rutile PbO2 ((110) biaxial strain, ε = -0.5%) was studied in MACE-MPA-0 (machine-learned potential), where its atomic volume equals 15 Å³ per atom. When unstrained PbO2 (P42/mnm) is measured, the volume is 13.88 Å³/atom (diffraction). PdPtNi6 in P-6m2 (spin-restricted) was studied in BLYP (remark: doubtful: it includes the strain energy of another functional's geometry), where its total energy relative to the FM-initialised calculation equals 73.39 meV per Ni atom. Within MACE-MPA-0 (machine-learned potential), Co2CuAl4 in R-3m is found to have a K0 of 143 GPa. Within PET-OMAD-S (machine-learned potential), GeSn8C3 in P3m1 is found to have an E_form of 0.6 eV per atom.